At the BLYP level, Cs2AgF4 (Cmce) shows a calculated energy gap of 0.42 eV. Experimentally, Cs2AgF4 (phase not stated) has an optical gap of 2.2 eV (charge-transfer absorption, optical absorption).
According to PBE0, Pb4V2O4(Se2O5)(SeO3)4 (Fdd2) has a unit-cell edge length a of 12.225 Å, a b of 25.807 Å and a c lattice constant of 13.434 Å. Experimentally, it has a = 12.215, b = 25.029, c = 13.015 Å (296 K, diffraction, on the paper's own axes).
At the PBE+D3 level, CaSi2B2O8 (Pnma) shows an electronic contribution to the dielectric constant of 2.84.
At the PBE0 level, TmIn3 (Pm-3m) shows a volume of 24.1 Å³ per atom. Experiment gives TmIn3 (Pm-3m) a volume of 23.53 Å³/atom (diffraction).
According to DFT-LDA, Cs2CdSn3Se8 (P212121) has a heat of formation of -0.62 eV atom⁻¹.
At the GGA-PBEsol level, Zr2Co (I4/mcm) shows a volume of 17.6 Å³ per atom. Measurements on Zr2Co (I4/mcm) find a volume of 18.62 Å³/atom (diffraction).
At the vdW-DF3-opt2 level, eitelite Na2Mg(CO3)2 shows a K0 of 74 GPa. Experimentally, Na2Mg(CO3)2 (R-3) has a bulk modulus of 68.6 GPa (single crystal, synchrotron single-crystal XRD in a diamond-anvil cell).
According to BEEF-vdW, spinel ZnCr2S4 (Fd-3m) has a C33 of 125 GPa, a C44 of 48.8 GPa and a C66 of 48.8 GPa.